First-principles data

Compound, Symmetry, Case, measured, Functional, Remark, Result
Pb2CdSn3S6, P-1, -, -, HSE06, -, calculated largest energy gap near the Fermi level 0.715 eV; calculated energy separation between the highest filled and lowest empty states 0.715 eV
Ga2Al2P3Sb, P3m1, -, -, PBE0, -, calculated largest energy gap near the Fermi level 1.343 eV; calculated energy separation between the highest filled and lowest empty states 1.343 eV
Rb2Mn3S4, Ibam, "neutral Mn vacancy (site 2 of 2), 36-atom cell", -, HSE06, not the ground state, calculated largest energy gap near the Fermi level 2.153 eV; total spin moment ms of the cell 53 Bohr magnetons; largest on-site spin moment 4.444 Bohr magnetons
GeSi2, P2/m, "Sn-on-Si substitution (Sn_Si) (next to 2 Ge and 2 Si), 1-in-16 replacement", -, DD-RSH-CAM, -, calculated largest energy gap near the Fermi level 0.828 eV; calculated energy separation between the highest filled and lowest empty states 0.828 eV
InGa4Te7, Pmn21, "neutral Ga-on-Te antisite defect (Ga_Te) (site 4 of 4), 24-atom supercell", -, HSE06, -, calculated largest energy gap near the Fermi level 0.549 eV; calculated energy separation between the highest filled and lowest empty states 0.000 eV
tellurium, P3121, "substitutional Be (Be_Te), 5.56% Be substitution", "undoped Te (hexagonal, P3121): band gap = 0.33 eV", HSE06, -, calculated largest energy gap near the Fermi level 0.380 eV; calculated energy separation between the highest filled and lowest empty states 0.000 eV
ordered PbSe0.5Te0.5, C2/m, -, "PbSe0.5Te0.5 (alloy, Fm-3m): band gap = 0.3 eV (300 K, optical gap)", HSE06, "doubtful: the cells may differ in a second way, such as a distortion that only some of them made, so their differences needn't come from the stated change", calculated largest energy gap near the Fermi level 0.992 eV
zinc monoxide, R3m, "neutral vacant Zn site (Va_Zn) (site 1 of 4), 32-atom supercell", "undoped ZnO (wurtzite, P63mc): band gap = 3.4 eV (300 K)", HSE06, -, calculated largest energy gap near the Fermi level 1.700 eV; calculated energy separation between the highest filled and lowest empty states 0.357 eV; total spin moment ms of the cell 2 Bohr magnetons; largest on-site spin moment 0.532 Bohr magnetons
Sn3GeSi2, Cm, -, -, HSE06, -, calculated largest energy gap near the Fermi level 0.635 eV; calculated energy separation between the highest filled and lowest empty states 0.635 eV
ZnBi2MnO6, R3, -, -, HSE06, -, calculated largest energy gap near the Fermi level 2.238 eV; calculated energy separation between the highest filled and lowest empty states 2.238 eV; largest on-site spin moment 2.732 Bohr magnetons
Sc2In3GaN6, C2/m, -, -, LDA, -, calculated largest energy gap near the Fermi level 0.241 eV; calculated energy separation between the highest filled and lowest empty states 0.241 eV
silver tetracyanoborate, P-43m, "Cu-on-Ag substitution (Cu_Ag), 1-in-4 replacement", -, HSE06, -, calculated largest energy gap near the Fermi level 4.981 eV; calculated energy separation between the highest filled and lowest empty states 4.981 eV
Na2MnTeO6, R3, "F-on-O substitution (F_O) (3-fold site), 1-in-24 replacement", -, DD-r2SCANH, -, calculated largest energy gap near the Fermi level 3.739 eV; calculated energy separation between the highest filled and lowest empty states 3.739 eV; total spin moment ms of the cell 13 Bohr magnetons; largest on-site spin moment 3.534 Bohr magnetons
Cs2NaVF6, R-3m, "neutral vacant Cs site (Va_Cs) (site 1 of 2), 40-atom supercell", -, HSE06, doubtful, calculated largest energy gap near the Fermi level 1.773 eV
scandium sesquiselenide, P-31c, "neutral Se self-interstitial (Se_i), 40-atom supercell", undoped Sc2Se3 (Fddd): band gap = 2.13 eV, HSE06, -, calculated largest energy gap near the Fermi level 1.631 eV; calculated energy separation between the highest filled and lowest empty states 1.631 eV
scheelite-type scandium orthovanadate, -, "Pb-on-vanadium substitution (Pb_V), 1-in-4 replacement", "undoped ScVO4 (I41/amd): optical gap = 3.49 eV (77 K, lowest band of the luminescence excitation spectrum)", PBEsol+U, -, calculated largest energy gap near the Fermi level 2.364 eV; calculated energy separation between the highest filled and lowest empty states 0.000 eV